1. GeSb2Se2Te2 (R3m): DFT (r2SCAN) harmonic mean of the directional hole effective masses 0.299 m_e
2. tetragonal IrPd2NiGe2 (001) surface (P-4m2), film 19.3 angstroms in thickness: DFT-PBE E_vac − EF 4.67 eV
3. monoclinic YNbO4 (yttrium niobate) (P2/c), (001) surface plane, film 5.3 angstroms in thickness: DFT (r2SCAN) theoretical band gap Eg 4.59 eV; vs experiment: bulk YNbO4 (C2/c): band gap 4.4 eV (transmittance)
4. rhombohedral AlH3 (aluminum hydride) (R-3c): PBE0@PBE theoretical band gap Eg 3.95 eV; vs experiment: optical gap 3.72 eV (powder, UV-vis diffuse reflectance absorption edge)
5. B2 ScRu (110) surface, film 9.1 angstroms in thickness: DFT-PBE near-Fermi-level density of states (DOS, window half-width ≈ 0.2 eV) 1.004 states/eV per atom
6. CdZnPF (P-6m2): PET-MAD-S 1.6 (machine-learned potential) formation energy -1.06 eV/atom
7. monoclinic Pt3TeSSe4 (Cm): DFT-PBEsol unit cell dimension a 11.85 Å, b lattice parameter 3.780 Å, lattice parameter c 8.193 Å, volumetric mass density 9.624 g/cm³, mean NN distance 2.492 Å, conventional unit cell angle β 93.70 degrees
8. trigonal In2Ga3AlN6 (P3m1), phosphorus on the nitrogen site (site 6 of 6), site fraction 1/24: DFT (LDA) (remark: doubtful: it includes the strain energy of another functional's geometry) substitution energy 2.30 eV
9. trigonal ordered Hg0.5Zn0.5S (P3m1), neutral mercury vacancy, 36-atom supercell, referenced to the pure elements: MACE-MPA-0+D3(BJ) (machine-learned potential) formation enthalpy 1.55 eV
10. monoclinic PdNiSi (Cm), germanium on the silicon site (next to 4 Ni and 5 Pd), site fraction 1/9: DFT (r2SCAN) near-Fermi-level density of states (DOS, window half-width ≈ 0.4 eV) 0.259 states/eV per atom
11. orthorhombic TiWO5 (Pmm2): DFT-PBE volume 12.2 A^3/atom
12. LaSbTe (P4/nmm), (100) surface, 8.7 Å film: DFT-PBE IP 4.30 eV